DFT results

| Compound | Space group | System | experimental value | Method | Remark | Result |
|---|---|---|---|---|---|---|
| hexagonal Al3BC3 | #194 | - | Al3BC3 (phase not stated): density = 2.58 g/cm³ (ceramic) | r2SCAN+rVV10 | - | mass density 2.68 g/cm^3; energy above the convex hull of competing phases 6 meV per atom; E_coh 6.02 eV atom⁻¹ |
| tetragonal Hf2P3Se | #99 | - | - | PBEsol | - | minimum eigenvalue of the electron-phonon resistivity tensor ρ_e-ph at 300 K 21.85 micro-ohm cm; ratio of the resistivity along the least conductive direction to that along the most conductive 7.06; Ziman resistivity ρ_e-ph at T = 77 K 3.86 micro-ohm cm; phonon-limited TCR at 300 K 0.38 % per K; electron momentum relaxation time at 300 K (Drude model) 6.6 fs; Drude plasma frequency ω_p from PBEsol 4.91 eV |
| Lu2Mg2Ir | I4/mmm | - | - | r2SCAN+rVV10 | the magnetic order is undecided | net magnetic moment μ 0.1 μB/atom |
| CaBe2Ge2-type NdNi2As2 | - | - | - | PBEsol | - | average linear CTE at 300 K from full quasi-harmonic PBEsol calculations 13.2 10⁻⁶/K; magnitude ratio of negative to positive mode contributions to the CTE at 300 K (PBEsol) 0.0 % |
| hexagonal Mg3BN3 | #187 | - | Mg3BN3 (P63/mmc): volume = 12.46 Å³/atom (diffraction) | r2SCAN+rVV10 | - | volume 12 Å³/atom |
| orthorhombic TiNb2Ge2 | #65 | - | - | r2SCAN | - | volume 16 Å³/atom |
| tetragonal SrNiSn3 | #107 | - | - | phonons alone in r2SCAN, at 300 K | - | electron MFP at 300 K from r²SCAN 10.2 nm |
| orthorhombic NaCa2YO4 | #47 | - | - | r2SCAN+rVV10 | - | volume 14 Å³/atom |
| rhombohedral ScInSi2Te6 | #146 | - | - | r2SCAN | - | electron effective mass m* 0.49 m_e |
| triclinic Pb2VO2F5 | #2 | - | - | r2SCAN | - | net magnetic moment μ 0.0 μB/atom |
| monoclinic Li3Cu2Be | #12 | - | - | r2SCAN | - | formation energy from the elements 0.0 eV atom⁻¹ |
| hexagonal Y3Sc3RuTe2 | #189 | - | - | r2SCAN | - | spin polarization of the current (negative for minority spin) -15 %; smallest unscreened plasma frequency for any polarisation direction 1.71 eV; maximum plasma frequency over all directions 2.20 eV; product of bulk resistivity and electron mean free path 31.0 10⁻¹⁶ Ω m²; ρ_0λ along the optimal transport axis 22.2 10⁻¹⁶ Ω m²; resistivity–mean free path product along the least favorable axis 38.6 10⁻¹⁶ Ω m² |
| orthorhombic Sr(OH)2·H2O | #26 | - | - | r2SCAN, static, by perturbation theory | - | powder-averaged static SHG coefficient 0.33 pm/V; largest static nonlinear optical coefficient d for parallel polarisations 0.47 pm/V |
| tetragonal NaCaP | #129 | - | - | PBEsol | - | calculated VBM–CBM gap 1.3 eV |
| LiCoNiAl4 | P4/mmm | - | - | r2SCAN | - | maximum local magnetic moment 0.74 μ_B; μ_0M 0.00 T; absolute spin polarisation at the Fermi level 0.0 %; energy advantage of parallel spin alignment over the best alternative arrangement -24 meV per magnetic atom |
| MoOsB4 | P-6m2 | - | - | LDA | - | TDDFT absorption depth at 30.4 nm 14.5 nm; TDDFT absorption depth at 58.4 nm 5.9 nm; R(30.4 nm) from TDDFT 1.65 %; R(58.4 nm) from TDDFT 40.6 % |
| γ′-TiCo3 | - | - | - | r2SCAN | - | root-mean-square band velocity at E_F 3.39 10⁵ m/s; ω_p↑² − ω_p↓² (↑ majority spin, ↓ minority spin) -11.6 eV² |
| SrLaPt2Sb2 | Imm2 | - | - | r2SCAN | - | net magnetic moment μ 0.0 μB/atom |
| triclinic SbI3Cl8 | #2 | - | - | r2SCAN+rVV10, averaged at 300 K | - | average effective mass of holes 3.37 m_e |
| monoclinic HgIn2Se4 | #12 | - | - | a calculation of effective masses (r2SCAN on HSE06+D3's structure, without spin-orbit coupling) | - | hole effective mass in the lightest direction 0.22 m_e; effective hole mass m_h* along the direction of largest mass 5.67 m_e; energy separation between the highest and second-highest valence bands at the VBM k-point 0.16 eV; minimum energy separation to the next conduction band for states near the CBM 0.68 eV; closest approach in energy of the top valence band to the next lower band around the VBM 0.01 eV |
| Cs2Pt | P63/mmc | - | - | r2SCAN | without LO-TO splitting | top zone-centre optical mode 81 cm^-1 |
| PbZn19Sn2S19 | P3m1 | wavelength: 555, thickness: 200 | - | r2SCAN, for the best-conducting or the mean polarisation | above a zero of ε1 at 0.84 eV that is too damped to count | ħω_p of the lowest plasmon (most conductive polarisation or polarisation average) 16.85 eV |
| rhombohedral Ba3Ge2O4Te3 | #160 | - | density = 5.366 g/cm³ (trigonal, calculated from lattice parameters, X-ray) | r2SCAN | - | mass density 4.74 g/cm^3; energy above the convex hull of competing phases 111 meV per atom; E_coh 4.56 eV atom⁻¹ |
| monoclinic ordered HgTaSe0.5S1.5 | #7 | - | - | r2SCAN+rVV10 | - | calculated VBM–CBM gap 0.0 eV |
| tetragonal ReAl | #129 | - | - | r2SCAN | - | formation energy from the elements -0.4 eV atom⁻¹ |
| Cu2CoRhO4 | C2/m | - | - | HSE06 | - | calculated VBM–CBM gap 2.2 eV |
| orthorhombic Y2Ni2I | #63 | - | - | r2SCAN+rVV10 | - | formation energy from the elements -0.7 eV atom⁻¹ |
| Cs2Cd2IBr5 | I422 | - | - | r2SCAN+rVV10 | - | net magnetic moment μ 0.0 μB/atom |
| rhombohedral LiMg2Ni2Sb2 | #160 | - | - | PBEsol | - | volume 16 Å³/atom |
| orthorhombic Rb2WS4 | #62 | - | - | HSE06 | - | calculated VBM–CBM gap 2.8 eV |
| rhombohedral La2Hg6Cd8Zn3 | #166 | - | - | a learned potential, at 300 K with vibrations, on a structure that the potential relaxed and DFT didn't | - | V(300 K) from an ML potential including phonons 21.50 Å³/atom |
| YPd5Be2 | I4/mmm | - | - | r2SCAN | - | formation energy from the elements -0.7 eV atom⁻¹ |